Crystal & Space group & Case & experiment & Functional & Remark & Result \\
\hline
NbS3-I & P-1 & +1.5% shear strain between [100] and [010] & unstrained NbS3 (P-1): band gap 1.0 eV (photoconduction edge) & HSE06+D3 & - & computed band gap E$_g$ 1.17 eV \\
SrPd2GeP & I4mm & - & - & SevenNet-l3i5 (machine-learned potential) & - & average volume per atom 19.2 Å3/atom \\
La$_4$Pd$_3$Li & Pmm2 & - & - & PET-OMAD-S (machine-learned potential) & - & incompressibility 51 GPa \\
boron sulfide & P3$_1$21 & - & B2S3 (phase not stated): formation enthalpy -252.4 kJ/mol (298 K) & LDA & - & E$_{form}$ -0.37 eV per atom \\
Ag2BePbSe4 & I-4, #82 & - & - & MACE-MPA-0 (machine-learned potential) & - & E$_{form}$ -0.30 eV per atom \\
Fe5Ga & C2/m & spins ferromagnetic & - & MS0 & - & total magnetic moment per atom 1.96 μB per atom \\
MnAg$_3$Se$_4$ & I$\bar{4}$2m & spins alternating (001) planes & - & r2SCAN & doubtful: it includes the strain energy of another functional's geometry & total energy relative to the ferromagnetically initialized calculation 39.46 meV per Mn atom \\
GaS & P-3m1 & - & GaS (β): band gap 2.5 eV (indirect) & v2-sregTM & - & computed band gap E$_g$ 1.84 eV \\
Pd$_3$Ni$_3$GeSi$_5$ & P4mm & - & - & PBEsol & - & lowest q = 0 optical phonon frequency ν$_{opt}$ (minus sign if imaginary) 68.05 1/cm \\
C$_2$H$_7$N$_3$O$_2$ & P$\bar{1}$ & +1.2% biaxial strain in the (010) plane & - & r2SCAN+D3(BJ) & doubtful & hole eff. mass (directional harmonic avg.) 3.563 m₀ \\
Li$_2$PtIn & F$\bar{4}$3m & - & - & PET-OMat-S (machine-learned potential) & - & VRH shear modulus G 20.17 GPa; E$_{Hill}$ 55.28 GPa; C$_{11}$ 80.65 GPa; C$_{12}$ 66.40 GPa; C$_{44}$ 39.16 GPa; Voigt-Reuss-Hill Poisson ratio ν$_{VRH}$ 0.370 \\
BaSrIn$_4$O$_8$ & Pm & - & - & HSE06 & - & computed lowest direct bandgap 3.698 eV \\
LuInAl2O6 & P4/mmm & on the lattice of LuBiAl2O6 & - & r2SCAN & - & mean nearest-neighbour distance 2.006 Å; ⟨d⟩ from the In site to its 12 NNs 2.627 Å \\
C$_{28}$H$_{24}$N$_2$O$_4$S$_4$ & P$\bar{1}$ & at 1 GPa & - & rVV10 & doubtful: the cell isn't fully relaxed & effective mass of electrons 1.83 m₀ \\
wolframite-type gallium tantalate & - & +2% biaxial strain in the (010) plane & - & r2SCAN & - & strain-induced change in total energy 10.01 meV per atom; ⟨σ$_∥$⟩ (tension positive) 7.468 GPa \\
Rb$_3$TcH$_6$ & Fm$\bar{3}$m & - & - & r2SCAN & - & VRH shear modulus G 14.38 GPa; E$_{Hill}$ 35.91 GPa; C$_{11}$ 50.86 GPa; C$_{12}$ 10.28 GPa; C$_{44}$ 11.39 GPa; Voigt-Reuss-Hill Poisson ratio ν$_{VRH}$ 0.249 \\
C$_2$H$_7$ClN$_4$O$_5$ & P2$_1$/c & at 4 GPa & - & rVV10 & - & average volume per atom 8.2 Å3/atom \\
B2 ScRu & Pm$\bar{3}$m & - & - & WC & - & incompressibility 160 GPa \\
Cr$_3$Co & Pm$\bar{3}$n & +0.8% uniaxial strain along [001] & - & LDA & - & total magnetic moment per atom 0.17 μB per atom \\
W$_2$AlInO$_8$ & Cm & - & - & HSE06 & - & computed lowest direct bandgap 2.203 eV \\
Ge$_3$Bi$_2$Te$_6$ & R3m & at 2 GPa & Ge3Bi2Te6 (R-3m) at ambient pressure: band gap 0.24 eV (0 K) & HSE06 & - & computed band gap E$_g$ 0.00 eV \\
MoCo$_3$Si$_2$ & P4/mmm & on the lattice of MoRu3Si2 & - & LDA & - & electronic density of states near the Fermi level (within about 0.2 eV) 0.962 states/eV per atom; spin polarization P close to the Fermi level 1.87 %; highest spin moment of any atom 0.535 μ_B \\
C$_{32}$H$_{22}$CuN$_8$O$_4$S$_4$ & P1 & at 2 GPa & - & rVV10 & - & longest S–neighbour distance in the first coordination sphere 1.739 Å; (V − V$_0$)/V$_0$ -9.325 % \\
lanthanum disilicate & C2/m & - & - & MACE-MPA-0 (machine-learned potential) & - & E$_{form}$ -3.36 eV per atom \\